Calculated properties

formula, space group, system, functional, remark, resistivity at 300 K [μΩ cm], experimental value
hexagonal PtSn, -, -, DFT (PBEsol), -, 7.6, -
IrCu, P-6m2, -, r2SCAN meta-GGA, -, 23.0, -
alpha-Ca, -, -, r2SCAN meta-GGA, -, 5.9, resistivity = 3.43 μΩ cm (fcc)
tetragonal CaNi2P2, No. 139, -, DFT (PBEsol), -, 12.4, -
cubic TaWNb2, No. 225, -, r2SCAN meta-GGA, -, 10.6, -
cubic Ta, No. 229, +2% biaxial strain in the (001) plane, DFT (PBEsol), -, 13.9, unstrained Ta (Im-3m): resistivity = 12.4 μΩ cm (bulk)
tetragonal TaHfC2, No. 123, -, DFT (PBEsol), -, 14.9, -
hexagonal TiNb2CN2, No. 187, -, DFT (PBEsol), -, 33.3, -
rutile-type RhO2, -, -, DFT (PBEsol), -, 10.2, "RhO2 (P42/mnm): resistivity = 80 μΩ cm (film, 295 K)"
hexagonal Ni3Sn, No. 194, -, DFT (PBEsol), -, 10.9, "resistivity = 6.5 μΩ cm (single crystal, 300 K, resistivity with current along c)"
Ni3Si, Pm-3m, -2.4% uniaxial strain along [110], DFT (PBEsol), doubtful, 32.9, "unstrained Ni3Si (Pm-3m): resistivity = 80 μΩ cm (295 K, lower end of the range 80–90 quoted in a review's table)"
Pt2Ga3, P-3m1, "+1.5% biaxial strain in the (0001) plane, other dimensions held", DFT (PBEsol), -, 17.8, -